First-principles data

Calculations on TaW5 (Cmmm) (P = 3 GPa) with PBEsol yield a calculated band gap of 0.00 eV. Calculations on LaSi2NbO8 (I-4m2) with PBE0@PBE yield a calculated band gap of 4.98 eV. With SevenNet-l3i5 (machine-learned potential), we obtain for antifluorite lithium sulphide a volume of 15.6 Å³ per atom. When it is measured, the volume is 15.62 Å³/atom (diffraction). With SCAN, we obtain for a sheet of bismuth(III) telluride an electron affinity of 4.46 eV. Calculations on MgMn6Sn6 (P6/mmm) (+2% biaxial strain in the (0001) plane) with r²SCAN yield a density of states within about 0.4 eV of the Fermi level of 0.566 states/eV per atom, a spin polarisation near the Fermi level of -23.47 % and a largest spin moment on one atom of 3.079 μB. In experiments on unstrained MgMn6Sn6 (P6/mmm), the ordered moment is 2.32 μB (powder, for Mn, 2 K, neutron diffraction). Calculations on TaMoN2 (P-6m2) (P = 6 GPa) with MACE-MPA-0 (machine-learned potential) yield a volume of 10.4 Å³ per atom. Calculations on TaNb3S8 (P2/m) (+2% biaxial strain in the (001) plane) with PBE+D3(BJ) yield a volume of 19.5 Å³ per atom. With PBE+D3, we obtain for ordered Sn0.25Ge0.5Si0.25O2 (Pm) a hole mass (harmonic mean over directions) of 1.452 m_e. Calculations on ordered In0.25Ga0.75BO3 (R32) (biaxially strained by -1.6% in the (0001) plane) with MACE-MPA-0+D3(BJ) (machine-learned potential) yield an energy relative to the unstrained cell of 7.562 meV/atom and a mean in-plane stress, positive in tension of -8.060 GPa. Calculations on ordered Sn0.5Ge0.5 (P6_3/mmc) with GFN1-xTB (tight binding) (remark: doubtful: it relaxed to a cell whose proportions differ from the given one's by over 8%) yield an energy relative to the P3m1 structure of -193.0 meV/atom. With PBE, we obtain for Ti3MnNi2Ge3 (Amm2) a largest spin moment on one atom of 1.840 μB. With SCAN, we obtain for CdPbAs2 (P-4m2) (P = 4 GPa) a calculated band gap of 0.00 eV.